Calculated properties

Tm$_{2}$C$_{2}$Te (C2/c) (temperature: 300) was studied in Boltzmann equation in PET-OMat, on a structure that the potential relaxed and DFT didn't, where its mean ratio of phonon linewidth to phonon frequency at 300 K from the Boltzmann equation with MLIP force constants equals 3.92 %, its ratio of coherences' conductivity κ$_{C}$ to total lattice thermal conductivity at 300 K (Boltzmann equation, machine-learned force field) equals 10.18 %, its fraction of the scattering of heat-carrying phonons arising from four-phonon (4ph) processes at 300 K in a Boltzmann transport calculation with a machine learning interatomic potential (MLIP) equals 13.0 % and its phonon MFP at 50% of cumulative κ$_{L}$ at 300 K from the Boltzmann transport equation with an MLIP equals 8.0 nm.
Sm$_{2}$O$_{2}$Se (P$\bar{3}$m1) was studied in the Bethe-Salpeter equation (on r2SCAN's bands), where its BSE-calculated electron–hole binding energy of the lowest-lying spin-singlet exciton equals 0.231 eV and its energy difference ΔE between the first non-dark singlet state and the lowest singlet state equals 0.000 meV.
Nb$_{5}$C$_{4}$ (C2/m) was studied in DFT-r2SCAN, where its net magnetic moment μ equals 0.0 μB/atom.
PrAg₃Se₃ (No. 162) was studied in DFT-HSE06, where its ΔH$_{f}$ equals -0.9 eV per atom.
LiBe2GaSe4 (I-42m) was studied in r2SCAN+rVV10, where its net magnetic moment μ equals 0.0 μB/atom.
BaDy2O4 (Pnma) was studied in r2SCAN+rVV10, where its density ρ equals 8.13 g/cm³ and its ΔE vs. competing phases equals -36 meV per atom.
double perovskite In$_{2}$MnNiO$_{6}$ was studied in r2SCAN+rVV10 (remark: the magnetic order is undecided), where its maximum local moment m$_{max}$ equals 2.54 Bohr magnetons, its volume magnetization μ$_{0M}$ equals 0.00 T and its energy of the lowest non-ferromagnetic order relative to the ferromagnetic state equals 0.0 meV per magnetic atom. Measurements on In2MnNiO6 (P21/c) find an ordered moment of 3 μB (for Mn, 1.5 K, neutron powder diffraction).
Ca4ZnO5 (C2/m) was studied in DFT-r2SCAN, where its net magnetic moment μ equals 0.0 μB/atom.
Ga$_{3}$Ho$_{2}$Si (P6/mmm) was studied in DFT-r2SCAN, where its modulus of rigidity equals 68 GPa and its elastic modulus equals 163 GPa.
Within DFT-r2SCAN, Cu$_{2}$Sc$_{2}$P$_{3}$ (R$\bar{3}$m) is found to have a density ρ of 4.49 g/cm³, a ΔE vs. competing phases of 3 meV per atom, a cohesion energy of 4.75 eV per atom and a N(E$_{F}$) of 0.35 per eV per atom.
Within DFT-r2SCAN, a (01$\bar{1}$5) slab of Zr$_{3}$HfN$_{4}$ (R$\bar{3}$m) is found to have an electron work function of 2.8 eV.
A (110) slab of Zr$_{2}$Ca$_{3}$O$_{7}$ (I4/mmm) was studied in DFT-r2SCAN (remark: perhaps lowered by a distortion), where its γ$_{surf}$ equals 2.8 J/m2.
Within r2SCAN+U, GaMnBaF$_{7}$ (C2/c) is found to have a modulus of rigidity of 28 GPa and an elastic modulus of 74 GPa.
TiCrLaCaO$_{6}$ (Pc) was studied in r2SCAN+U, where its modulus of rigidity equals 103 GPa and its elastic modulus equals 262 GPa.
Within Boltzmann equation in r2SCAN, pyrite-type GeN$_{2}$ is found to have a relative coherence contribution to the lattice thermal conductivity at 300 K (BTE, r2SCAN) of 0.00 %, a lattice thermal conductivity anisotropy ratio κ$_{max}$/κ$_{min}$ at 300 K (BTE, r2SCAN) of 1.00, a κ$_{lat}$ along the lowest-conductivity axis (T = 300 K, r²SCAN) of 77.26 W/m-K, a r2SCAN BTE mode-averaged phonon linewidth normalized by frequency at 300 K of 0.50 % and a r2SCAN BTE lattice thermal conductivity at 300 K, averaged over x, y and z of 77.26 W/m-K.
Within RPBE, In$_{4}$NiCa (Cmcm) (compare: mixture) is found to have a volume calculated with the RPBE functional of 24.12 A^3/atom and a RPBE formation energy of -0.272 eV per atom. In experiments on it, the volume is 22.13 Å³/atom (diffraction).
PtFeO$_{4}$ (I4$_{1}$md) was studied in r2SCAN+U, where its density ρ equals 8.14 g/cm³, its ΔE vs. competing phases equals 30 meV per atom and its N(E$_{F}$) equals 0.22 per eV per atom.
IrNiB (Fdd2) was studied in DFT-r2SCAN, where its atomic volume equals 11 A^3/atom.
CaSeO$_{3}$ (R$\bar{3}$) was studied in DFT-r2SCAN, where its atomic volume equals 16 A^3/atom.
Within Boltzmann equation in r2SCAN, SnZnN$_{2}$ (P3m1) (temperature: 300) is found to have an average κ$_{L}$ (r2SCAN, 300 K) of 7.6 W/m-K, a lowest directional κ$_{L}$ at 300 K (r2SCAN, phonon BTE) of 7.37 W/m-K, a lattice thermal conductivity anisotropy ratio κ$_{max}$/κ$_{min}$ at 300 K (BTE, r2SCAN) of 1.11, a r2SCAN BTE mode-averaged phonon linewidth normalized by frequency at 300 K of 4.99 % and a relative coherence contribution to the lattice thermal conductivity at 300 K (BTE, r2SCAN) of 3.79 %.
Ni$_{4}$CoLa (Cmmm) was studied in Meep, on r2SCAN, where its dense L/S contrast of the mask equals 93.0 % and its mask's best-focus shift between two pitches equals 13.2 nm.
Within a calculation of effective masses (r2SCAN on HSE06's structure, without spin-orbit coupling), sphalerite-type CdSe is found to have a DOS effective mass of electrons m$_{de}$ of 0.10 m₀, a hole density-of-states effective mass of 2.14 m₀, a direction-averaged hole mass of 0.78 m₀, a minimum directional electron effective mass of 0.10 m₀, an effective electron mass m$_{n}$* in the direction of largest mass of 0.10 m₀ and an energy of the lowest opposite-spin conduction state above the conduction band minimum of 0.00 eV. In experiments on CdSe (F-43m), the electron mass is 0.119 m_e (film, doped, 10.5 nm, 4.2 K, cyclotron resonance). In experiments on CdSe (P63mc), the hole mass is 0.6 m_e.
orthorhombic perovskite ScLaO$_{3}$ was studied in DFT-r2SCAN, where its high-frequency dielectric constant ε$_{∞}$ (r2SCAN) equals 4.63.
B2 MoW was studied in DFT-r2SCAN, where its density ρ equals 14.74 g/cm³, its ΔE vs. competing phases equals -5 meV per atom, its cohesion energy equals 6.81 eV per atom and its N(E$_{F}$) equals 0.45 per eV per atom.
Bi2OS2 (P4/nmm) was studied in G0W0 with spin-orbit coupling, where its calculated band-gap energy equals 0.7 eV. Measurements on it find an optical gap of 0.99 eV (from a Tauc plot that assumes a direct transition, at an unstated temperature, by diffuse reflectance, on a powder).
Within Slack's formula on r2SCAN's elastic constants, YAlTeO6 (P-31c) is found to have a κ$_{lat}$ at 300 K from Slack's equation of 9.5 W/m-K.
The (100) surface of MnCr2S4 (C2/m) was studied in DFT-r2SCAN, where its γ$_{surf}$ equals 0.9 J/m2.
Nb$_{3}$SBr$_{4}$Cl$_{3}$ (P3m1) was studied in r2SCAN+rVV10, where its modulus of rigidity equals 21 GPa and its elastic modulus equals 51 GPa.
AlZnAsSe (R3m) was studied in DFT-HSE06, where its calculated lowest direct bandgap equals 2.42 eV.
ScBiS$_{3}$ (P2$_{1}$/m) was studied in r2SCAN+D4, where its net magnetic moment μ equals 0.0 μB/atom.
ZrHf$_{4}$C$_{4}$ (I4/m) was studied in DFT-r2SCAN, where its CIELAB a* − b* equals -7.5.
SnIn$_{2}$ZnO$_{6}$ (R3) was studied in Boltzmann equation in the hybrid HSE06, where its ratio of coherences' conductivity κ$_{C}$ to total lattice thermal conductivity at 300 K (Boltzmann equation, HSE06) equals 5.20 %, its max-to-min anisotropy ratio of the phonon thermal conductivity at 300 K from HSE06 BTE calculations equals 1.09, its smallest eigenvalue of κ$_{lat}$ (HSE06, phonon BTE, T = 300 K) equals 5.88 W/m-K, its average phonon broadening relative to mode frequency at 300 K from the BTE with the HSE06 hybrid functional equals 2.22 % and its orientation-averaged phonon thermal conductivity at 300 K calculated with the HSE06 hybrid functional equals 6.24 W/m-K.